Calculated properties

We ran GGA-PBE on the (001) surface of HfPdSi (Pnma) (15.2 Å film) and found that its average nearest-neighbor distance ⟨dNN⟩ is 2.578 Å, its vertical distance between the film's topmost and bottommost nuclei is 13.79 Å and its min. internuclear distance is 2.473 Å.

When the Bi(Zr) defect in Sr2ZrTiO6 (I4/m) (on 1 of 4 sublattice sites) is calculated with GGA-PBEsol, the unit-cell parameter a is 5.627 Å, the unit-cell edge length c is 8.138 Å, the average distance from the dopant site to its 6 nearest neighbors is 2.179 Å and the atomic volume change ΔΩ/Ω0 is 1.625 %.

We ran r²SCAN on the (11-20) surface of CuPt-ordered In2PAs (R3m) (4.2 Å film) and found that its average nearest-neighbor distance ⟨dNN⟩ is 2.521 Å, its vertical distance between the film's topmost and bottommost nuclei is 2.779 Å and its min. internuclear distance is 2.487 Å.

When the neutral V(P) defect (site 1 of 2) in Al4P3As (Amm2) (relative to the pure elements, supercell of 32 atoms) is calculated with GGA-PBEsol, the defect formation enthalpy ΔHf is 4.0 eV.

We ran MACE-MPA-0 (machine-learned potential) on the Ge(Bi) defect in rhombohedral BiAlO3 (on 1 of 8 sublattice sites) and found that its substitutional energy is 0.5 eV.

When the neutral V(Bi) defect in La4BiSb (I4mm) (relative to the pure elements, supercell of 30 atoms) is calculated with GGA-PBE, the defect formation enthalpy ΔHf is 3.7 eV.

When lautite (CuAsS) is calculated with RPBE (remark: doubtful: the gap is so narrow that the bands may be crossed or inverted), the calculated lowest direct bandgap is 0.108 eV.

When a (010) film of PtSi (about 7 Å thick, with Pd for the outermost Pt) is calculated with GGA-PBE, the average nearest-neighbor distance ⟨dNN⟩ is 2.407 Å, the geometric thickness (center to center of the outermost atoms) is 5.226 Å and the distance from a substituted site to the nearest host atom in the film is 2.385 Å.

When SiC2N4 (Pn-3m) is calculated with GGA-PBE, the average volume per atom is 21 Å^3/atom.

When Pd4GeSi (C2/m) is calculated with GGA-PBEsol, the DOS within ~0.2 eV of EF is 0.340 states/eV per atom.

We ran GGA-PBEsol on the neutral Sn(Zr) defect in Ba2ZrSnO6 (Fm-3m) (relative to the pure elements, supercell of 40 atoms) and found that its defect formation enthalpy ΔHf is 5.6 eV.

As measured, bulk SnO2 (rutile, P42/mnm) has a band gap of 3.7 eV (0 K). When the (100) surface of rutile SnO2 (P42/mnm) (4.8 Å film) is calculated with HSE06@PBE, the calculated band gap Eg is 3.3 eV.

When NaMnSb (P4/nmm) is calculated with DFT-LDA (remark: not the ground state), the net magnetic moment μ is 1.2 μ_B/atom.

We ran PBE+D3 on a (100) slab of GaAl2P3 (I-4m2) (film thickness 7.8 Å) and found that its calculated lowest direct bandgap is 1.751 eV.

When the O(N) defect (next to 4 Y) in Y2CN3Br (Cmmm) (on 1 of 12 sublattice sites) is calculated with GGA-PBE, the substitutional energy is -2.6 eV.

When a (100) slab of orthorhombic iron diselenide (film thickness 9.4 Å) is calculated with MACE-MPA-0 (machine-learned potential), the surface energy is 1.2 J m⁻².

When a sheet of alpha-lead(II) oxide (thickness 1 layer) is calculated with HSE06@PBE, the ionization energy is 5.4 eV.

We ran GGA-PBE on a (010) slab of CaHgF4 (Cmmm) (film thickness 11.1 Å) and found that its ionization energy is 7.0 eV.

We ran r²SCAN+rVV10 on Nb2Cr2CN (P2_1/m) and found that its DOS within ~0.4 eV of EF is 0.426 states/eV per atom.

We ran GGA-PBE on the (110) surface of rock-salt RbH (Fm-3m) (16.8 Å film) (remark: doubtful: it includes the strain energy of another functional's geometry) and found that its surface energy is 0.3 J m⁻².

We ran GGA-PBEsol on the (110) surface of beta-Y2Si2O7 (C2/m) (10.7 Å film) and found that its surface energy is 1.0 J m⁻².

We ran GGA-PBEsol on PtNiCu2 (Pmm2) and found that its polycrystalline shear wave velocity is 2.367 km s⁻¹ and its Debye temperature (elastic) is 344.5 K.

When WHf2MoS5Se3 (Pm) is calculated with SevenNet-l3i5 (machine-learned potential) (remark: doubtful: it includes the strain energy of another functional's geometry), the enthalpy of mixing ΔH_mix from the Pm end members WMo3S5Se3 and WHf3S5Se3 is 31.78 meV per atom.

When Hf3SSe3Te2 (Cm) is calculated with PBE+D3(BJ), the unit-cell parameter a is 19.50 Å, the lattice parameter b is 3.715 Å, the unit-cell edge length c is 6.339 Å, the ρ_calc is 7.672 g/cm³, the average nearest-neighbor distance ⟨dNN⟩ is 2.656 Å and the conventional unit cell angle β is 93.01 °.

We ran rVV10 on a sheet of Hf2S3Se (Cm) (thickness 1 layer) and found that its hole effective mass mh* harmonically averaged over directions is 0.219 m0.

We ran r²SCAN+D3(BJ) on HfSnTe4 (P2/m) and found that its ρ_calc is 6.926 g/cm³, its average nearest-neighbor distance ⟨dNN⟩ is 2.891 Å, its unit-cell parameter a is 6.712 Å, its lattice parameter b is 3.963 Å, its unit-cell edge length c is 7.280 Å and its conventional unit cell angle β is 90.01 °.

When the Pb(Ba) defect in Ba2TiMnO6 (Fm-3m) (on 1 of 8 sublattice sites) is calculated with WC (remark: not the ground state), the net magnetic moment of the simulation cell (spin only) is 12 Bohr magnetons and the maximum local spin moment is 2.515 Bohr magnetons.

When the (11-20) surface of Mn2NiAuSb2 (R3m) (4.3 Å film) is calculated with GGA-PBEsol, the average nearest-neighbor distance ⟨dNN⟩ is 2.458 Å, the vertical distance between the film's topmost and bottommost nuclei is 2.521 Å and the min. internuclear distance is 2.351 Å.

We ran EAM (force field) on Mo6AlPt (Pm-3) and found that its polycrystalline shear wave velocity is 3.183 km s⁻¹ and its Debye temperature (elastic) is 418.4 K.

We ran vdW-DF-C09 on a (010) slab of HfTiSi4 (Amm2) (film thickness 3.6 Å) (remark: doubtful: it includes the strain energy of another functional's geometry) and found that its surface energy is 2.4 J m⁻².

Experiment gives NaBF4 (Cmcm) a volume of 12.11 Å³/atom (diffraction). When orthorhombic sodium tetrafluoroborate is calculated with r²SCAN, the average volume per atom is 11 Å^3/atom.

We ran GFN1-xTB (tight binding) on TiWSe4 (P-6m2) and found that its DOS within ~0.4 eV of EF is 0.519 states/eV per atom.